formula, symmetry, case, method, remark, result, measured
AuAgSr2P2, P-6m2, -, LDA, doubtful, "near-Fermi-level density of states (DOS, window half-width ≈ 0.2 eV) 0.043 states/eV per atom", -
Si2CGe, Cm, -, r2SCAN+D3(BJ), -, "near-Fermi-level density of states (DOS, window half-width ≈ 0.2 eV) 0.106 states/eV per atom", -
Ir3Nb, Pm-3m, at 7.5 GPa, PET-OMat-S (machine-learned potential), -, average volume per atom 14.8 Å³/atom, Ir3Nb (Pm-3m) at ambient pressure: volume = 14.72 Å³/atom (diffraction)
NiY4Mg, F-43m, -, PBE, -, unit-cell edge length a 13.65 Å, a = 13.676 Å (X-ray diffraction)